Simulation summary

r2SCAN meta-GGA gives Ca<sub>3</sub>Al<sub>4</sub>Cd<sub>2</sub> (space group P-62m) (remark: doubtful) a density of states N(E) averaged over approximately E<sub>F</sub> ± 0.2 eV of 0.398 states/eV per atom.

r2SCAN meta-GGA predicts that Hf<sub>2</sub>InN (space group P6<sub>3</sub>/mmc) has a mass per unit volume of 12.05 g cm⁻³, an average distance from each atom to its closest neighbor of 2.454 Å, a length of lattice vector a of 3.235 Å, a unit-cell edge length c of 14.77 Å and a ⟨d<sub>NN</sub>⟩ (Hf site, 3-fold coordination) of 2.247 Å. When it is measured, c = 14.74 Å (Cr2AlC type).

PET-OMat-S (machine-learned potential) gives Cr<sub>3</sub>FeAl<sub>4</sub> (space group P4/mmm) (remark: not the ground state) a V/N of 13.4 A^3/atom.

DFT-LDA gives ZnPbSSe (space group P-6m2) (remark: without LO-TO splitting) a highest optical phonon frequency at Γ of 238 1/cm.

DFT-LDA predicts that KMgAsCl<sub>6</sub> (space group P312) has a CBM effective mass of 1.40 m₀.

PET-OMAD-S (machine-learned potential) predicts that Sc<sub>4</sub>Pt<sub>4</sub>Bi<sub>3</sub>Sb (space group P-43m) has a transverse elastic wave velocity in the polycrystal of 2.138 km/s and a Debye temperature derived from elastic moduli of 254.1 K.

r2SCAN meta-GGA gives MgHg4STe4 (space group Imm2) (-2% uniaxial strain along [001]) an E<sub>strained</sub> − E<sub>unstrained</sub> of 0.828 meV/atom and a σ (uniaxial, tension positive) of -0.392 GPa.

r2SCAN meta-GGA gives CaPb<sub>4</sub>Se<sub>3</sub>S<sub>2</sub> (space group Cm) (remark: without LO-TO splitting) a highest optical phonon frequency at Γ of 205 1/cm.

MACE-MPA-0 (machine-learned potential) predicts that hexagonal InFeO<sub>3</sub> (pressurized to 9 GPa) (remark: not the ground state) has a V/N of 11.7 A^3/atom. Experimentally, InFeO3 (P63/mmc) at ambient pressure has a volume of 11.67 Å³/atom (296 K, diffraction).

MS1 gives Ti<sub>2</sub>Tl (space group I4/mmm) a V/N of 18.6 A^3/atom.

HSE06 hybrid DFT predicts that B1 ZnO (-0.5% [001] uniaxial strain) has a calculated energy gap of 2.69 eV. Experimentally, unstrained ZnO (phase not stated) has a band gap of 3.2 eV (probably optical gap).

MACE-MPA-0 (machine-learned potential) gives Cu7Si (space group Fm-3m) a lowest Γ-point phonon frequency excluding acoustic modes (imaginary reported as negative) of 86.21 1/cm.

WC gives Ti<sub>4</sub>RhCu (space group Cmmm) a density of states N(E) averaged over approximately E<sub>F</sub> ± 0.2 eV of 0.548 states/eV per atom.

GGA-PBEsol predicts that BaReF<sub>6</sub> (space group R-3) has a Hill shear modulus of 7.18 GPa, an isotropic Young's modulus in the Voigt–Reuss–Hill (VRH) scheme of 14.96 GPa, an elastic modulus C<sub>11</sub> of 15.01 GPa, an elastic modulus C<sub>12</sub> of -5.17 GPa, an elastic modulus C<sub>13</sub> of 4.63 GPa and an elastic modulus C<sub>33</sub> of 15.76 GPa.

r2SCAN+D3(BJ)-ATM predicts that MgY<sub>2</sub>SiN<sub>4</sub> (space group I-42m) has a CBM effective mass of 0.31 m₀.

PET-MAD-S 1.6 (machine-learned potential) gives Ga<sub>7</sub>P<sub>3</sub>As<sub>3</sub>Sb (space group R3m) an elastic modulus C<sub>44</sub> of 37.60 GPa, a Poisson's ratio from the Hill-averaged bulk and shear moduli of 0.240, an empirically estimated Vickers hardness of 6.303 GPa, a longitudinal sound velocity v<sub>l</sub> (polycrystalline) of 4.990 km/s, a transverse elastic wave velocity in the polycrystal of 2.920 km/s and a Debye temperature derived from elastic moduli of 341.6 K.

HSE06 hybrid DFT predicts that SiC (space group I2<sub>1</sub>2<sub>1</sub>2<sub>1</sub>) (pressurized to 10 GPa) has a V/N of 10.4 A^3/atom. In the lab, SiC (R3m) at ambient pressure shows a volume of 10.36 Å³/atom (diffraction).

r2SCAN meta-GGA gives InPS<sub>3</sub> (space group Immm) a direction-averaged optical dielectric constant of 6.167 and a directionally averaged long-wavelength refractive index of 2.483.

DFT-LDA predicts that Ba<sub>3</sub>La (space group P-6m2) (at the lattice parameters of Ba<sub>3</sub>Sr) (remark: doubtful) has an average Fermi velocity of 2.041 10⁵ m/s.

GGA-PBEsol gives CuSnP<sub>2</sub> (space group I-42d) a ΔH<sub>f</sub> of -0.03 eV/atom.

SevenNet-0 (machine-learned potential) predicts that CdNbIr<sub>2</sub> (space group P4/mmm) has a V/N of 16.6 A^3/atom.

SG4 predicts that In3GaS4 (space group R3m) (remark: doubtful: it includes the strain energy of another functional's geometry) has a ΔH<sub>f</sub> of -0.48 eV/atom.

WC predicts that LiSc<sub>2</sub>TaO<sub>6</sub> (space group R3) ((0001) biaxial strain, ε = +1.5%) has a calculated E<sub>g</sub>^dir of 4.166 eV.

MACE-MPA-0 (machine-learned potential) gives TaNiCu (space group P-6m2) an elastic modulus C<sub>44</sub> of 54.78 GPa, a Poisson's ratio from the Hill-averaged bulk and shear moduli of 0.328, a longitudinal sound velocity v<sub>l</sub> (polycrystalline) of 4.795 km/s, a transverse elastic wave velocity in the polycrystal of 2.427 km/s and a Debye temperature derived from elastic moduli of 339.4 K.